First-principles data

[r2SCAN] Ta3TiN2 in #156: bulk resistivity at room temperature = 21.7 μΩ-cm
[r²SCAN+D3(BJ)-ATM] monoclinic aluminium niobate in #12, -1% biaxial strain in the (001) plane: average electronic part of the relative permittivity = 3.890, directionally averaged long-wavelength refractive index = 1.972
[GFN1-xTB (tight binding)] NbMoS3Se in #156 (remark: doubtful: it relaxed to a cell whose proportions differ from the given one's by over 8%): volume = 17.3 Å³ per atom
[HSE06] CsAlC2S6 in #148: density ρ = 2.550 g/cc, mean nearest-neighbour (NN) spacing = 1.961 Å, cell parameter a = 5.778 Å, c-axis length = 25.42 Å, mean nearest-neighbor distance d_NN(S) = 1.707 Å
[PBEsol] YAgZn2 in #225: E_f = -0.32 eV atom⁻¹
[LDA] MnPt2 in #71 (remark: not the ground state): electronic DOS in a window of about ±0.2 eV centered on the Fermi energy = 1.237 states/eV per atom, average band velocity magnitude at E_F = 3.295 10⁵ m/s, electron spin polarization in an energy window around E_F = 46.17 %, largest atomic spin magnetic moment = 3.289 Bohr magnetons
[PBEsol] MnFe2Si in Fm-3m, -1.6% biaxial strain in the (110) plane: volume = 10.3 Å³ per atom; vs experiment: unstrained MnFe2Si (Fm-3m): volume 10.92 Å³/atom (diffraction)
[PBEsol] Er2Ni2Sn in #71 (remark: not the ground state): electronic DOS in a window of about ±0.2 eV centered on the Fermi energy = 2.984 states/eV per atom, electron spin polarization in an energy window around E_F = -81.65 %, largest atomic spin magnetic moment = 2.543 Bohr magnetons
[HSE06] Al3GaN2As2 in #35: volume = 15.8 Å³ per atom
[r2SCAN] Pd2GaAl2 in #12: cell parameter a = 7.306 Å, unit-cell edge length b = 4.220 Å, c-axis length = 5.182 Å, density ρ = 6.995 g/cc, mean nearest-neighbour (NN) spacing = 2.526 Å, average distance d_avg from Ga to the 6 nearest atoms = 2.574 Å
[PET-MAD-S 1.6+D3(BJ) (machine-learned potential)] MgAl2Se2S2 in P2: E_f = -1.29 eV atom⁻¹
[r2SCAN] Mg2HgZnTe4 in #25, -0.8% biaxial strain in the (100) plane: static relative permittivity = 10.9